At the HSE06 level, Mg2MnIr5B2 (P4/mbm) (remark: not the ground state) shows a DOS near E_F (about ±0.4 eV) of 0.240 states/eV per atom, a near-E_F spin polarization of 4.06 % and a largest atomic spin magnetic moment of 4.038 μB.
At the PBEsol level, a Si-on-Ge substitution in TiNi3Ge2 (P63/mmc) (1 out of 12) shows a substitution energy of -0.58 eV.
According to PBEsol, Ca3SiO (Imma) has an average volume per atom of 20.3 Å³ per atom. As measured, Ca3SiO (Pnma) has a volume of 20.98 Å³/atom (diffraction).
At the MS-B86bl level, the (10-11) surface of Y3Co2 (P-3m1) (9.8 Å slab) shows a DOS near E_F (about ±0.2 eV) of 0.740 states/eV per atom.
At the HSE06 level, a Ge-on-B substitution in GaAlBN3 (P21) (1 out of 6) (remark: doubtful: it includes the strain energy of another functional's geometry) shows a substitution energy of 4.93 eV.
According to r2SCAN+SOC, the (110) surface of Y5Pd4In (P4/mmm) (4.9 Å slab) (remark: doubtful) has a DOS near E_F (about ±0.2 eV) of 0.623 states/eV per atom.
At the r2SCAN level, Y4CuIn (P21/m) shows an a of 5.302 Å, a unit-cell parameter b of 7.135 Å, a cell parameter along the c axis of 8.689 Å, a calculated density of 5.470 g cm⁻³, a nearest-neighbor distance averaged over all atoms of 2.902 Å and a β (conventional cell) of 99.45 °.
At the r2SCAN level, a neutral Si-site vacancy (site 3 of 5) in SnSi7Ge8 (Pmm2) (32 atoms/cell) shows a theoretical energy gap between occupied and unoccupied states of 0.000 eV.
According to HSE06, the (10-10) surface of Ti2ZnN (P63/mmc) (7.8 Å film) has a DOS near E_F (about ±0.2 eV) of 0.588 states/eV per atom.
According to PBEsol, the (001) surface of CrAsSe (P213) (9.0 Å slab) has a nearest-neighbor distance averaged over all atoms of 2.434 Å, a film thickness t from the outermost nuclear positions of 7.388 Å and a min. internuclear distance of 2.408 Å.
At the HSE06 level, the (001) surface of YNi4Sn6 (I-42m) (4.6 Å slab) (remark: doubtful: it includes the strain energy of another functional's geometry) shows a surface energy of 0.97 J/m².
According to r2SCAN+rVV10, the (11-20) surface of Ni3AuSn6 (R-3m) (8.5 Å slab) has a DOS near E_F (about ±0.2 eV) of 0.418 states/eV per atom.
According to r2SCAN, ullmannite-type IrBiSe has an a of 6.345 Å. In experiments on it, a = 6.29 Å (pyrite type, 298 K, ordered).
At the SevenNet-l3i5 (machine-learned potential) level, a neutral Se antisite on the Hg site (site 2 of 3) in Cd3Hg3SeTe5 (Pmm2) (24-atom cell, μ_i = μ_i(pure element)) shows a defect formation energy of 0.97 eV.
At the r2SCAN+SOC level, WMoPt2 (P4/mmm) shows a DOS near E_F (about ±0.4 eV) of 0.725 states/eV per atom.
According to vdW-DF2, a nanosheet of TiMnSe4 (C2/m) (2-layer stack) has a DOS near E_F (about ±0.2 eV) of 0.351 states/eV per atom, a near-E_F spin polarization of -31.95 % and a largest atomic spin magnetic moment of 2.705 μB.